How well do first-principles methods describe SiP (Cmc21)?

Band gap. Calculations give 2.38 eV with HSE06. Measurements give 1.71 eV.

Density. Calculations give 2.11 g/cm³ with HSE06. Experiment gives 2.4 g/cm³ (powder).

Formation energy. Calculations give -0.191 eV/atom with HSE06. Measurements give -62 kJ/mol, or -0.321 eV/atom (formation enthalpy, 298 K, relative to white phosphorus) and -15 kcal/mol, or -0.325 eV/atom (formation enthalpy).

Volume. Calculations give 23.26 Å³/atom with HSE06. Experiment gives 20.64 Å³/atom (293 K, diffraction).